IrSeBr [F-43m, No. 216] by r2SCAN+D4 -> volume per atom 24.4 Å³ per atom
BaAuBO3 [C2/m] by r²SCAN -> volume per atom 18.1 Å³ per atom
TlMnZrF7 [Cmcm, No. 63] by r2SCAN+U+rVV10 -> volume per atom 14.9 Å³ per atom; vs experiment: TlMnZrF7 (P21/m): volume = 15.17 Å³/atom (293 K, diffraction)
RhVO4 [I4_1md, No. 109] by r2SCAN+rVV10 -> volume per atom 10.1 Å³ per atom
(S4)(AsF6)2 [P-1] by r2SCAN+D4 -> volume per atom 14.6 Å³ per atom
Rb2SiI6 [P4/mnc] by r2SCAN+rVV10 -> volume per atom 38.8 Å³ per atom
LuBi(BO3)2 [Pc, No. 7] by PBEsol -> volume per atom 11.9 Å³ per atom
Ta3Ni3BP2 [P-62m, No. 189] by r²SCAN -> volume per atom 12.2 Å³ per atom
Be2Ga2O5 [C2221] by r²SCAN -> volume per atom 8.7 Å³ per atom
Y2NiVO6 [P2_1/c, No. 14] by r²SCAN -> volume per atom 11.0 Å³ per atom
HfCuSn [P63mc] by PBE -> volume per atom 18.7 Å³ per atom
Cs2OsO2Cl4 [I4/mmm, No. 139] by r2SCAN+rVV10 -> volume per atom 27.4 Å³ per atom
CsInH4 [P4/mmm] by r²SCAN -> volume per atom 16.2 Å³ per atom
Nb2VC2 [Immm] by r²SCAN -> volume per atom 12.1 Å³ per atom
Bi2CuO2I3 [P21/m] by r2SCAN+rVV10 -> volume per atom 25.7 Å³ per atom
Si2O3Br2 [R3, No. 146] by r²SCAN -> volume per atom 21.4 Å³ per atom
HfCrGe [P4/nmm, No. 129], treated as non-magnetic by r²SCAN -> volume per atom 15.8 Å³ per atom
Gd(OH)3 [P21] by r2SCAN+rVV10 -> volume per atom 8.6 Å³ per atom; vs experiment: Gd(OH)3 (P63/m): volume = 9.00 Å³/atom (diffraction)
Fe2TcSi [I4/mmm] by PBE -> volume per atom 12.0 Å³ per atom
La2MnVO6 [P2_1/c, No. 14] by HSE06 -> volume per atom 12.4 Å³ per atom
SrTc2O8 [I4/m] by PBE -> volume per atom 22.2 Å³ per atom
LaPdIn [P-62m, No. 189] by r²SCAN -> volume per atom 24.2 Å³ per atom
CsAuSe [Cmcm] by PBE -> volume per atom 39.4 Å³ per atom; vs experiment: volume = 35.34 Å³/atom (diffraction)
Ba2V3O9 [P2_1, No. 4] by r2SCAN+U -> volume per atom 14.9 Å³ per atom; vs experiment: volume = 14.70 Å³/atom (diffraction)
AlHTe [Pmn2_1, No. 31] by HSE06 -> volume per atom 27.8 Å³ per atom
K2Au2In [Immm] by r²SCAN -> volume per atom 29.7 Å³ per atom
Zr5Te3 [P6_3/mcm, No. 193] by r²SCAN -> volume per atom 22.5 Å³ per atom
RbAuO [I4/mmm, No. 139] by rev-vdW-DF2 -> volume per atom 24.0 Å³ per atom
Mg4TiGe3O12 [P1, No. 1] by HSE06 -> volume per atom 11.1 Å³ per atom
BaNiSi2O6 [I4/mmm, No. 139] by r2SCAN+rVV10 -> volume per atom 13.4 Å³ per atom
CH3PCl3 [P1, No. 1] by r2SCAN+D4 -> volume per atom 18.8 Å³ per atom
ZrNI [P4/nmm] by r2SCAN+D3 -> volume per atom 22.0 Å³ per atom